Calculated properties

monoclinic BaBeSiO$_{4}$ (Cm) was studied in DFT (PBEsol), where its calculated band-gap energy equals 4.68 eV. Within SCAN, Cr2Ga (I4/mmm) is found to have a calculated band-gap energy of 0.00 eV. Within mBEEF, cubic Ca$_{2}$Ir (Fm$\bar{3}$m) is found to have a calculated band-gap energy of 0.00 eV. trigonal TlCdInCl$_{6}$ (P312) (fixed TlHgInCl$_{6}$ cell) was studied in optB88-vdW (remark: doubtful: it relaxed to a cell whose proportions differ from the given one's by over 8%), where its calculated band-gap energy equals 2.84 eV. InGaAl2Sb4 (C2/m) was studied in OFR2, where its calculated band-gap energy equals 0.00 eV. Within B3PW91, Ba2LaRuO6 (#2) (remark: not the ground state) is found to have a calculated band-gap energy of 2.37 eV. Within r²SCAN+D3(BJ), Bi2STeBr2 (P3m1) is found to have a calculated band-gap energy of 1.26 eV. Within TPSS, Mg2HgZnS4 (P3m1) is found to have a calculated band-gap energy of 1.31 eV. HgPSeS2 (C2/m) was studied in r²SCAN+D4, where its calculated band-gap energy equals 0.82 eV. Within HSEsol, rhombohedral Ge$_{5}$Si$_{3}$ (R3m) (uniaxial strain ε = +2.4% along [11$\bar{2}$0]) is found to have a calculated band-gap energy of 0.73 eV. Within HSE06 hybrid DFT, tetragonal RhCu$_{8}$ (I4/mmm) is found to have a calculated band-gap energy of 0.00 eV. Within DFT (PBEsol), tetragonal Y$_{2}$AuCu (P4/mmm) is found to have a calculated band-gap energy of 0.00 eV. monoclinic Zr$_{4}$CO (P2/m) was studied in MS0, where its calculated band-gap energy equals 0.00 eV. Within HSE06 hybrid DFT, EuSb2O4I (P4/mmm) (remark: doubtful) is found to have a calculated band-gap energy of 1.44 eV. tetragonal Zr$_{2}$Zn$_{2}$Ag$_{2}$InAl (P$\bar{4}$m2) was studied in optB88-vdW, where its calculated band-gap energy equals 0.00 eV. cassiterite (SnO$_{2}$) was studied in DFT-LDA, where its calculated band-gap energy equals 1.09 eV. Measurements on it find a band gap of 3.6 eV (300 K, optical).